Calculations on BN in P-6m2 (-3% biaxial strain in the (0001) plane) with GW (G0W0@PBE) yield a computed band gap of 6.2 eV. In the lab, unstrained BN (P-6m2) shows an optical gap of 6.04 eV (deep-UV cryogenic micro-photoluminescence of the exciton).

Calculations on cubic BAs in F-43m (+4.5% uniaxial strain along [111]) with DFT (LDA) yield a computed band gap of 1.0 eV. As measured, unstrained BAs (zincblende, F-43m) has a band gap of 1.82 eV.

Calculations on Zn2STe in P-4m2 (under biaxial strain of +1.5% in the (001) plane) with HSEsol yield a computed band gap of 1.8 eV. Experiment gives unstrained ZnS0.5Te0.5 (alloy) a band gap of 2.36 eV.

With PBEsol+D3(BJ), we obtain for ZnInSb in P4/nmm a computed band gap of 0.0 eV.

With HSE06+D3(BJ), we obtain for B2NP in Cm (uniaxial [010] strain of +1.5%) (remark: doubtful: the step to a band edge, which was taken from another method's bands, may not hold here) a computed band gap of 0.0 eV.

With WC, we obtain for IrRhPt2 in P3m1 a computed band gap of 0.0 eV.

Calculations on ZnGeN2 in R-3m (under biaxial strain of -1.2% in the (0001) plane) with PBE0@PBE yield a computed band gap of 2.7 eV. When unstrained ZnGeN2 (Pna21) is measured, the band gap is 3.2 eV (powder, diffuse reflectance at room temperature).

Calculations on AgLi3 in Pm-3m with DFT (PBEsol) yield a computed band gap of 0.0 eV.

With PW91, we obtain for TiN in Fm-3m (at the lattice parameters of TiC) a computed band gap of 0.0 eV. As measured, unstrained TiN (rock-salt (B1), Fm-3m) has a band gap of 0 eV (a metal, no gap).

With GW (G0W0@PBE), we obtain for wurtzite ZnO (uniaxial [0001] strain of +2.25%) a computed band gap of 1.7 eV. When unstrained ZnO (P63mc) is measured, the band gap is 3.35 eV (300 K).

With GW (G0W0@PBEsol), we obtain for α-BeO (under biaxial strain of -1.5% in the (0001) plane) a computed band gap of 10.6 eV. In the lab, unstrained BeO (P63mc) shows a band gap of 10.6 eV.

Calculations on Ge2Si in I41/amd (+2% biaxial strain in the (001) plane) with HSE06@PBE (remark: doubtful: a single step from semilocal orbitals may not be sound here) yield a computed band gap of 0.6 eV.

With LDA (VWN), we obtain for rock-salt AlN a computed band gap of 4.4 eV. Experiment gives AlN (phase not stated) a band gap of 6.2 eV (298 K, second group's measurement, ±0.1 eV, optical absorption).

Calculations on Li3As in P63/mmc with B3LYP yield a computed band gap of 1.9 eV.

Calculations on rock-salt SrO in Fm-3m with DFT (LDA) yield a computed band gap of 3.1 eV. Experiment gives SrO (Fm-3m) a band gap of 5.9 eV (rock-salt).

With HSE06@PBE, we obtain for GaSrGeH in P3m1 a computed band gap of 1.0 eV.

With TASK, we obtain for cadmium thiogallate (Ga2CdS4) (external pressure of 1.5 GPa) a computed band gap of 3.8 eV. Experimentally, Ga2CdS4 (defect chalcopyrite, I-4) at ambient pressure has a band gap of 3.44 eV (298 K).

Calculations on TaC2 in P6/mmm with SCAN yield a computed band gap of 0.0 eV.

Calculations on HfPdSi in Pnma with hybrid DFT (HSE06) yield a computed band gap of 0.0 eV.

With DFT (r2SCAN), we obtain for 2H-AlP a computed band gap of 2.3 eV. In the lab, AlP (zincblende, F-43m) shows a band gap of 2.45 eV (298 K, indirect).

With LAK, we obtain for zinc-blende AlAs in F-43m a computed band gap of 2.2 eV. Experiment gives AlAs (F-43m) a band gap of 2.15 eV (zincblende, 300 K, indirect).

Calculations on zinc-blende InAs in F-43m (external pressure of 4.5 GPa) with hybrid DFT (HSE06) yield a computed band gap of 0.6 eV. As measured, InAs (zincblende, F-43m) at ambient pressure has a band gap of 0.36 eV (300 K, direct).

Calculations on rock-salt RbCl in Fm-3m with PBEsol0 yield a computed band gap of 7.0 eV. In the lab, it shows a band gap of 8.2 eV (rocksalt, 80 K, direct, Γ15(3/2)-Γ1 interband threshold, optical absorption).

With hybrid DFT (HSE06), we obtain for wurtzite BP in P63mc a computed band gap of 1.7 eV. As measured, BP (adamantine, F-43m) has a band gap of 2.0 eV (300 K).